Computed values

Within r2SCAN, CuGaSi2 (Cmmm, No. 65) is found to have a formation enthalpy of 0.00 eV atom⁻¹.
SiP2O7 (C2, No. 5) was studied in r2SCAN, where its formation enthalpy equals -2.46 eV atom⁻¹.
Within r2SCAN, WN2 (Pn-3m, No. 224) is found to have a formation enthalpy of -0.13 eV atom⁻¹.
Y2RuO5 (C2/m, No. 12) was studied in r2SCAN+rVV10, where its formation enthalpy equals -2.92 eV atom⁻¹.
CuAl2O4 (C2/m, No. 12) was studied in r2SCAN+U+rVV10, where its formation enthalpy equals -2.56 eV atom⁻¹. As measured, CuAl2O4 (Fd-3m) has a formation enthalpy of -1824 kJ/mol (powder, DSC of the reaction with CO).
Within HSE06, Mo2SiO5 (R32, No. 155) is found to have a formation enthalpy of -2.16 eV atom⁻¹.
Within r2SCAN, Au4MoO4 (P2/c, No. 13) is found to have a formation enthalpy of -0.90 eV atom⁻¹.
Within r2SCAN, ZnScO2 (R-3m, No. 166) is found to have a formation enthalpy of -2.60 eV atom⁻¹.
Within r2SCAN, NdS2 (Pnma) is found to have a formation enthalpy of -2.03 eV atom⁻¹. In the lab, NdS2 (phase not stated) shows a formation enthalpy of -138.8 kcal/mol (298 K).
HfSi2N4 (P21/c) was studied in r2SCAN+rVV10, where its formation enthalpy equals -1.47 eV atom⁻¹.
Sr6(O2)7 (C2/m, No. 12) was studied in r2SCAN, where its formation enthalpy equals -1.86 eV atom⁻¹.
AlSi2Bi (P1, No. 1) was studied in r2SCAN+rVV10, where its formation enthalpy equals 0.08 eV atom⁻¹.
CoSbO2(PO4) (P21/c, No. 14) was studied in r2SCAN+U+rVV10, where its formation enthalpy equals -1.88 eV atom⁻¹.
Within r2SCAN, Au2GeMoO6 (P-4, No. 81) is found to have a formation enthalpy of -1.29 eV atom⁻¹.
Within r2SCAN, YMgFe2 (P4/nmm) is found to have a formation enthalpy of -0.03 eV atom⁻¹.
Mo3GaC2 (P-6m2, No. 187) was studied in r2SCAN, where its formation enthalpy equals -0.09 eV atom⁻¹.
AgGaSiO5 (P2, No. 3) was studied in r2SCAN, where its formation enthalpy equals -1.77 eV atom⁻¹.
BaZnTi2N4 (Ama2, No. 40) was studied in r2SCAN+rVV10, where its formation enthalpy equals -1.31 eV atom⁻¹.
Ti2MoN4 (C2/m, No. 12) was studied in r2SCAN, where its formation enthalpy equals -1.33 eV atom⁻¹.
ThZr2Se3S3 (C2/m) was studied in r2SCAN+rVV10, where its formation enthalpy equals -1.79 eV atom⁻¹.
InReS3 (P-31m, No. 162) was studied in r2SCAN+rVV10, where its formation enthalpy equals -0.47 eV atom⁻¹.
AcCoNi4 (P-6m2, No. 187) was studied in PBEsol, where its formation enthalpy equals -0.12 eV atom⁻¹.
Within r2SCAN+rVV10, Sc2Si5Sb3 (Cmcm, No. 63) is found to have a formation enthalpy of -0.35 eV atom⁻¹.
Within r2SCAN, Ba2Mg3O5 (C2/m, No. 12) is found to have a formation enthalpy of -2.81 eV atom⁻¹.
SiO2 (I4/mcm, No. 140) was studied in r2SCAN, where its formation enthalpy equals -2.58 eV atom⁻¹. In the lab, SiO2 (amorphous, vitreous) shows a formation enthalpy of -903.49 kJ/mol (298 K).
Within r2SCAN, Sr7Ti2Ta4O21 (P1, No. 1) (no spin) is found to have a formation enthalpy of -3.34 eV atom⁻¹.
CaAlC2 (R-3m, No. 166) was studied in r2SCAN, where its formation enthalpy equals -0.21 eV atom⁻¹.
Within r2SCAN+rVV10, VSnAs2 (Cm, No. 8) is found to have a formation enthalpy of -0.18 eV atom⁻¹.
Ag4RuO5 (P-1, No. 2) was studied in HSE06, where its formation enthalpy equals -0.31 eV atom⁻¹.
MnFeSe2I (P2, No. 3) was studied in r2SCAN+rVV10, where its formation enthalpy equals -0.58 eV atom⁻¹.
Within r2SCAN, MgMo2N4 (P63/mmc, No. 194) is found to have a formation enthalpy of -0.78 eV atom⁻¹.
Within r2SCAN+rVV10, MgZrSe3 (P21/m, No. 11) is found to have a formation enthalpy of -1.47 eV atom⁻¹.